Computed values

At the MACE-MPA-0 (machine-learned potential) level, delta′-NbN (under uniaxial strain of +3% in the [0001] direction, other dimensions fixed) (remark: without LO-TO splitting) shows a highest phonon wavenumber at q = 0 (without LO–TO splitting) of 559 1/cm.

At the PET-OMAD-S (machine-learned potential) level, PtRh2Al3 in Cmmm (remark: without LO-TO splitting) shows a highest phonon wavenumber at q = 0 (without LO–TO splitting) of 333 1/cm.

At the MACE-MPA-0 (machine-learned potential) level, CdPbSeTe in P3m1 (on the lattice of CdHgSeTe) (remark: without LO-TO splitting) shows a highest phonon wavenumber at q = 0 (without LO–TO splitting) of 167 1/cm.

According to SevenNet-0 (machine-learned potential), CrTaCN in P3m1, no. 156 (remark: without LO-TO splitting) has a highest phonon wavenumber at q = 0 (without LO–TO splitting) of 499 1/cm.

According to BKS (force field), α-quartz SiO2 in P3221 (+2% biaxial strain in the (0001) plane, other dimensions held) (remark: without LO-TO splitting) has a highest phonon wavenumber at q = 0 (without LO–TO splitting) of 1227 1/cm. When unstrained SiO2 (P3221) is measured, the highest zone-centre phonon is 1157 cm⁻¹ (1.5 K, infrared reflectivity fit).

At the PET-OMAD-S+D3(BJ) (machine-learned potential) level, Be2CaAs2 in P-3m1, no. 164 (under uniaxial strain of -2% in the [0001] direction) (remark: without LO-TO splitting) shows a highest phonon wavenumber at q = 0 (without LO–TO splitting) of 498 1/cm.

At the r²SCAN level, anatase-type ZrO2 (+1% isotropic strain within the (001) plane) (remark: without LO-TO splitting) shows a highest phonon wavenumber at q = 0 (without LO–TO splitting) of 596 1/cm. Measurements on unstrained ZrO2 (monoclinic, P21/c) find a highest zone-centre phonon of 757 cm⁻¹ (highest Raman-active mode, Raman spectroscopy).

According to revPBE, CuAu-type BiNa (at 1 gigapascals) (remark: without LO-TO splitting) has a highest phonon wavenumber at q = 0 (without LO–TO splitting) of 159 1/cm.

At the PET-OMAD-S (machine-learned potential) level, Mg3Cd3SSe5 in P3m1, no. 156 (remark: without LO-TO splitting) shows a highest phonon wavenumber at q = 0 (without LO–TO splitting) of 348 1/cm.

At the PET-MAD-S 1.6 (machine-learned potential) level, CsCl-type ZnAu (-1% isotropic strain within the (001) plane) (remark: without LO-TO splitting) shows a highest phonon wavenumber at q = 0 (without LO–TO splitting) of 136 1/cm.

At the PET-OMAD-S (machine-learned potential) level, InScYN3 in I4mm, no. 107 (remark: without LO-TO splitting) shows a highest phonon wavenumber at q = 0 (without LO–TO splitting) of 583 1/cm.

According to SevenNet-0+D3(BJ) (machine-learned potential), rhombohedral InSe (remark: without LO-TO splitting) has a highest phonon wavenumber at q = 0 (without LO–TO splitting) of 235 1/cm. When it is measured, the highest zone-centre phonon is 225 cm⁻¹ (γ (3R), single crystal, A1 nonpolar mode, Raman scattering).

At the MACE-MPA-0 (machine-learned potential) level, AlGaAsSb in Pmm2, no. 25 (remark: without LO-TO splitting) shows a highest phonon wavenumber at q = 0 (without LO–TO splitting) of 307 1/cm.

According to PBEsol, PtNiSi2 in Pmc21 (at 15 GPa) (remark: without LO-TO splitting) has a highest phonon wavenumber at q = 0 (without LO–TO splitting) of 446 1/cm.

According to PET-MAD-S 1.6 (machine-learned potential), Mg5S4Te in I-4m2, no. 119 (remark: without LO-TO splitting) has a highest phonon wavenumber at q = 0 (without LO–TO splitting) of 395 1/cm.

According to PBE, SiGe in Amm2 (+2.4% biaxial strain in the (100) plane, other dimensions held) (remark: without LO-TO splitting) has a highest phonon wavenumber at q = 0 (without LO–TO splitting) of 424 1/cm. In experiments on Si0.5Ge0.5 (diamond-type random alloy, Fd-3m), the highest zone-centre phonon is 490 cm⁻¹ (film, 300 K, Raman scattering).

At the PBE level, PdLi2H4 in I4/mmm, no. 139 (+3% isotropic strain within the (001) plane) (remark: without LO-TO splitting) shows a highest phonon wavenumber at q = 0 (without LO–TO splitting) of 1864 1/cm.

According to PBEsol, CdMgTe2 in R3m, no. 160 (-3% isotropic strain within the (0001) plane) (remark: without LO-TO splitting) has a highest phonon wavenumber at q = 0 (without LO–TO splitting) of 262 1/cm.

At the PBEsol level, rocksalt CsH (remark: doubtful; without LO-TO splitting) shows a highest phonon wavenumber at q = 0 (without LO–TO splitting) of 402 1/cm.

According to PBEsol, TiZrBa2O6 in Fm-3m, no. 225 (remark: without LO-TO splitting) has a highest phonon wavenumber at q = 0 (without LO–TO splitting) of 770 1/cm.

At the PET-OMat-S (machine-learned potential) level, Cr4NbN5 in Immm (remark: without LO-TO splitting) shows a highest phonon wavenumber at q = 0 (without LO–TO splitting) of 583 1/cm.

At the r²SCAN+rVV10 level, GaIn3Se3S in P3m1, no. 156 (remark: without LO-TO splitting) shows a highest phonon wavenumber at q = 0 (without LO–TO splitting) of 283 1/cm.

At the MACE-MPA-0+D3(BJ) (machine-learned potential) level, Cd3Se2Te in P3m1, no. 156 ((0001)-plane biaxial strain: +3%, cell clamped out of plane) (remark: without LO-TO splitting) shows a highest phonon wavenumber at q = 0 (without LO–TO splitting) of 174 1/cm.

According to MACE-MPA-0 (machine-learned potential), NaGa4 in I4/mmm (remark: without LO-TO splitting) has a highest phonon wavenumber at q = 0 (without LO–TO splitting) of 218 1/cm.